DFT results

We ran LDA on Si2GeO6 (space group C222) (at 20 GPa) and found that its hole effective mass (harmonic mean over directions) is 1.433 mₑ.

When CdCr2S4 thiospinel is calculated with HSEsol, the computed electronic band gap is 1.85 eV. Experiment gives it an optical gap of 1.57 eV (optical absorption edge at room temperature).